Simulation summary

Experimentally, CrB2 (P6/mmm) has an ordered moment of 0.5 μB (hexagonal C32 (AlB2-type), single crystal, for Cr, neutron scattering). When AlB2-type CrB₂ is calculated with r²SCAN+rVV10, the near-Fermi-level density of states (DOS, window half-width ≈ 0.2 eV) is 0.396 states/eV per atom, the mean magnitude of the group velocity on the Fermi surface is 3.192 10⁵ m/s, the spin polarisation of the electronic states near the Fermi level is 69.52 % and the max. atomic spin moment m_s is 2.158 μ_B.
When Eu₃Mg₄Y [P4/mmm, tetragonal] is calculated with WC, the near-Fermi-level density of states (DOS, window half-width ≈ 0.2 eV) is 1.464 states/eV per atom, the spin polarisation of the electronic states near the Fermi level is 48.29 % and the max. atomic spin moment m_s is 6.808 μ_B.
When CoAu₅Al₂Bi₂ [P3m1, trigonal] is calculated with GGA-PBEsol, the near-Fermi-level density of states (DOS, window half-width ≈ 0.2 eV) is 0.398 states/eV per atom.
When Ti₃VCo₄ [P4/mmm, tetragonal] is calculated with optPBE-vdW, the near-Fermi-level density of states (DOS, window half-width ≈ 0.2 eV) is 1.007 states/eV per atom, the spin polarisation of the electronic states near the Fermi level is 43.69 % and the max. atomic spin moment m_s is 1.104 μ_B.
We ran GGA-PBEsol on NiAu₃In [I4mm, tetragonal] (-1% biaxial strain in the (100) plane) and found that its near-Fermi-level density of states (DOS, window half-width ≈ 0.2 eV) is 0.522 states/eV per atom, its strain energy is -0.185 meV atom⁻¹ and its mean biaxial stress (tension positive) is 0.096 GPa.
When Ta5Ru [Cmmm] (+3% shear strain between [010] and [100]) is calculated with HSE, the near-Fermi-level density of states (DOS, window half-width ≈ 0.2 eV) is 0.604 states/eV per atom, the strain energy is 2.842 meV atom⁻¹ and the shearing stress (τ) is 1.981 GPa.
When Zr₂MnZn [P4/mmm, tetragonal] is calculated with N12-SX, the near-Fermi-level density of states (DOS, window half-width ≈ 0.2 eV) is 0.561 states/eV per atom and the mean magnitude of the group velocity on the Fermi surface is 4.821 10⁵ m/s.
We ran WC on NbPt3 [Pmmn] (-1% biaxial strain in the (100) plane) and found that its near-Fermi-level density of states (DOS, window half-width ≈ 0.2 eV) is 0.600 states/eV per atom.
We ran r²SCAN on AgZnIn₂ [R3̄m, rhombohedral] (-1.2% biaxial strain in the (0001) plane) and found that its near-Fermi-level density of states (DOS, window half-width ≈ 0.2 eV) is 0.306 states/eV per atom, its mean magnitude of the group velocity on the Fermi surface is 9.777 10⁵ m/s, its strain energy is 1.340 meV atom⁻¹ and its mean biaxial stress (tension positive) is -1.033 GPa.
When Ti₂Nb₂Cu₃ [P3m1, trigonal] is calculated with HSE, the near-Fermi-level density of states (DOS, window half-width ≈ 0.2 eV) is 0.831 states/eV per atom.
We ran LDA+SOC on RhAgNiAl₅ [P3m1, trigonal] (at 6 GPa) and found that its near-Fermi-level density of states (DOS, window half-width ≈ 0.2 eV) is 0.226 states/eV per atom.
When ordered SnCdSe₀.₅Te₁.₅ [I4/mmm, tetragonal] (on the lattice of Sn2Ge2SeTe3) is calculated with r²SCAN, the near-Fermi-level density of states (DOS, window half-width ≈ 0.2 eV) is 0.196 states/eV per atom.